Calculations on a beryllium atom occupying a copper lattice site in chalcopyrite-type CuPN$_2$ (on 1 of 8 sublattice sites) with HSE06 yield a calculated widest gap near the Fermi level of 2.573 eV and a calculated gap between filled and empty levels of 0.000 eV.

Calculations on a neutral Zn vacancy in Cs2K2ZnSb2 (R-3m) (28 atoms per supercell) with HSE06 yield a calculated widest gap near the Fermi level of 1.091 eV and a calculated gap between filled and empty levels of 1.091 eV.

Calculations on Hg substituting for Al in Ca4Al6O13 (I-43m) (1 in 12) with HSE06 yield a calculated widest gap near the Fermi level of 3.686 eV, a calculated gap between filled and empty levels of 0.598 eV, a net spin moment of the cell of 1 μB and a largest spin moment on one atom of 0.175 μB.

Calculations on a neutral Cd-on-Zn antisite (site 3 of 5) in Mg2CdZn5O8 (P3m1) (64-atom cell) with PBEsol yield a calculated widest gap near the Fermi level of 0.220 eV and a calculated gap between filled and empty levels of 0.220 eV.

With TASK, we obtain for GeSe (Cm) a calculated widest gap near the Fermi level of 1.240 eV and a calculated gap between filled and empty levels of 1.240 eV. Experimentally, GeSe (Pnma) has a band gap of 1.0 eV (single crystal, optical absorption).

With RS-DDH, we obtain for a neutral Zr-on-Hf antisite (site 2 of 4) in Hf4ZrS6Se4 (P3m1) (45-atom cell) a calculated widest gap near the Fermi level of 1.361 eV and a calculated gap between filled and empty levels of 1.361 eV.

With MVS, we obtain for a carbon atom occupying a nitrogen lattice site (site 4 of 6) in AlIn$_3$Sc$_2$N$_6$ (Pmm2) (on 1 of 12 sublattice sites) a calculated widest gap near the Fermi level of 1.536 eV and a calculated gap between filled and empty levels of 0.000 eV.

With r2SCAN, we obtain for Sn substituting for In in InGa2AlAs4 (Pmm2) (1 in 4) a calculated widest gap near the Fermi level of 0.675 eV and a calculated gap between filled and empty levels of 0.000 eV.

Calculations on a selenium atom occupying a vanadium lattice site in tetragonal VLaO$_4$ (I4$_1$/amd) (on 1 of 8 sublattice sites) with HSE06 yield a calculated widest gap near the Fermi level of 4.465 eV and a calculated gap between filled and empty levels of 0.000 eV. When undoped VLaO4 (monoclinic monazite, P21/c) is measured, the band gap is 3.4 eV (powder, 300 K, diffuse reflectance).

With r2SCAN, we obtain for Ge substituting for P (next to 1 Al, 1 Ga and 2 In) in In3Ga3Al2P8 (Pmm2) (1 in 16) a calculated widest gap near the Fermi level of 1.125 eV and a calculated gap between filled and empty levels of 0.000 eV.

With HSE06, we obtain for a tellurium atom occupying an arsenic lattice site (site 1 of 2) in B$_4$PAs$_2$Sb (Cm) (on 1 of 12 sublattice sites) a calculated widest gap near the Fermi level of 1.297 eV and a calculated gap between filled and empty levels of 0.000 eV.

Calculations on Ti$_2$HfSiC$_4$ (P3m1) with HSE06 yield a calculated widest gap near the Fermi level of 1.350 eV and a calculated gap between filled and empty levels of 1.350 eV.

With HSE06, we obtain for a gallium atom occupying a zinc lattice site in AlZn$_2$NO$_2$ (Cmc2$_1$) (on 1 of 12 sublattice sites) a calculated widest gap near the Fermi level of 2.976 eV and a calculated gap between filled and empty levels of 0.000 eV.

Calculations on Ga$_8$Se$_5$S$_3$ (P3m1) with HSE06 yield a calculated widest gap near the Fermi level of 2.045 eV and a calculated gap between filled and empty levels of 2.045 eV.

Calculations on pyrochlore Ti$_2$Lu$_2$O$_7$ with HSE06 yield a calculated widest gap near the Fermi level of 4.428 eV and a calculated gap between filled and empty levels of 4.428 eV.

With SOGGA11-X, we obtain for a tungsten atom occupying a lanthanum lattice site in double perovskite La$_2$MgGeO$_6$ (on 1 of 6 sublattice sites) (remark: doubtful) a calculated widest gap near the Fermi level of 4.971 eV.